With DFT (LDA), we obtain for PtCuAl3 (P3m1) (remark: doubtful: it includes the strain energy of another functional's geometry) a formation enthalpy of -0.6 eV atom⁻¹.

With DFT (PBEsol), we obtain for In12P6As3BiSb2 (P1, #1) a formation enthalpy of -0.1 eV atom⁻¹.

With DFT (PBE), we obtain for HgZnSSe (R3m, #160) a formation enthalpy of -0.5 eV atom⁻¹.

Calculations on TiTa2Co9 (P3m1) with SevenNet-0 (machine-learned potential) yield a formation enthalpy of -0.2 eV atom⁻¹.

With SevenNet-l3i5 (machine-learned potential), we obtain for SnGe3O4 (I4mm, #107) (remark: doubtful: it includes the strain energy of another functional's geometry) a formation enthalpy of -1.1 eV atom⁻¹.

With DFT (PBEsol), we obtain for zinc-blende aluminum nitride a formation enthalpy of -1.5 eV atom⁻¹. Experimentally, AlN (P63mc) has a formation enthalpy of -318 kJ/mol (298 K, Kubaschewski thermochemical tables).

Calculations on MoPtS3Se (Pm, #6) with rVV10 yield a formation enthalpy of -0.4 eV atom⁻¹.

Calculations on a 2D form of 1T'-molybdenum ditelluride (1-layer) with DFT (LDA) yield a formation enthalpy of -0.2 eV atom⁻¹.

With PBE+D3, we obtain for Sn4S7Se (Cm, #8) (remark: doubtful: it includes the strain energy of another functional's geometry) a formation enthalpy of -0.4 eV atom⁻¹.

With PET-OMat-S+D3(BJ) (machine-learned potential), we obtain for Bi2BrI5 (Cm, #8) a formation enthalpy of -0.8 eV atom⁻¹.

Calculations on a 2D form of yttrium tritelluride (YTe3) (Cmcm, #63) (1-layer) with vdW-DF-cx (remark: doubtful: it includes the strain energy of another functional's geometry) yield a formation enthalpy of -0.9 eV atom⁻¹.

Calculations on In8Sb3PAs4 (R3m, #160) with PET-OMAD-S (machine-learned potential) yield a formation enthalpy of -0.1 eV atom⁻¹.

Calculations on Ga4AlAs5 (R3m, #160) with DFT (PBE) yield a formation enthalpy of -0.4 eV atom⁻¹.

Calculations on AuCd-type MoPt with DFT (LDA) yield a formation enthalpy of -0.4 eV atom⁻¹.

Calculations on hexagonal gallium(III) phosphide with DFT (PBE) yield a formation enthalpy of -0.4 eV atom⁻¹. When GaP (F-43m) is measured, the formation enthalpy is -103 kJ/mol (from red phosphorus, at 298 K, by solution calorimetry in liquid tin).

Calculations on SnHf2O6 (C222) with DFT (PBEsol) yield a formation enthalpy of -2.6 eV atom⁻¹.

With PET-OMAD-S (machine-learned potential), we obtain for LiZnPTe2Se2 (C2) a formation enthalpy of -0.3 eV atom⁻¹.

With DFT (PBEsol), we obtain for Mn2ZnAl (P4/mmm, #123) (remark: doubtful: it includes the strain energy of another functional's geometry) a formation enthalpy of -0.1 eV atom⁻¹.

With DFT (PBEsol), we obtain for HfTiGe2Si2 (F222, #22) a formation enthalpy of -0.5 eV atom⁻¹.

With DFT (r2SCAN), we obtain for Sb3Se8 (R-3, #148) (remark: doubtful: it includes the strain energy of another functional's geometry) a formation enthalpy of 0.0 eV atom⁻¹.

With TPSS, we obtain for CaCu2O2 (I4_1/amd, #141) (remark: doubtful: it includes the strain energy of another functional's geometry) a formation enthalpy of -1.4 eV atom⁻¹.

Calculations on LaCu4Ni (Cmmm) with SCAN (remark: doubtful: it includes the strain energy of another functional's geometry) yield a formation enthalpy of -0.2 eV atom⁻¹. When LaCu4Ni (P6/mmm) is measured, the formation enthalpy is -93.3 kJ/mol (298 K).

Calculations on Sb3GaSe4Te2 (Cm, #8) with PBE+D3(BJ) yield a formation enthalpy of -0.2 eV atom⁻¹.

With DFT (LDA), we obtain for Ge2P2Te (P-3m1, #164) a formation enthalpy of 0.1 eV atom⁻¹.